Simulation summary

V3Sb2 [R-3m] by DFT (LDA) → calculated band gap 0.00 eV [experiment: band gap = 0 eV (a metal, no gap)]
cubic Laves phase Pd$_{2}$Sr by revPBE → density of states within about 0.2 eV of the Fermi level 0.448 states/eV per atom
GaInAg$_{2}$Te$_{4}$ [Aem2] by PET-OMat-S (machine-learned potential) → volume 33.6 Å³ per atom
GeS [R3m], -1.5% isotropic strain within the (0001) plane by MACE-MPA-0 (machine-learned potential) (remark: doubtful: it relaxed to a cell whose proportions differ from the given one's by over 8%; without LO-TO splitting) → highest zone-center phonon frequency 224 cm⁻¹
Ge$_{2}$Si$_{4}$C [Cm], -3% isotropic strain within the (010) plane by DFT (LDA) → lattice constant a 11.77 Å, lattice constant b 3.699 Å, lattice constant c 10.58 Å, density 3.904 g/cm³, mean distance to the nearest neighbour 2.081 Å, shortest distance from Ge to its first shell of neighbours 1.949 Å
Al4PAs3 [Amm2] by DFT-PBE → mean electron effective mass 0.31 electron masses
Pr$_{2}$O$_{3}$ [P$\bar{3}$m1], +3% [1$\bar{1}$00] uniaxial strain, lateral dimensions fixed by DFT-PBEsol → net magnetic moment 0.80 μB per atom
NiCoMoSi$_{6}$ [Imm2] by PET-OMat-S (machine-learned potential) → volume 14.0 Å³ per atom
In6AlSb2As5 [Cm] by DFT-r2SCAN → mean distance from the Sb site to its 4 nearest neighbours 2.789 Å
HfZrSiO$_{6}$ [P2] by optB88-vdW (remark: doubtful) → hole mass (harmonic mean over directions) 2.362 m_e
SnMgTe$_{2}$ [P4/mmm] by r2SCAN+rVV10 → elastic constant C44 20.25 GPa, Poisson's ratio (Hill average) 0.246, longitudinal speed of sound in a polycrystal 3.973 km/s, transverse speed of sound in a polycrystal 2.307 km/s, elastic Debye temperature 247.7 K
TiSiO4 [Cmmm] by DFT-PBEsol → bulk modulus 256 GPa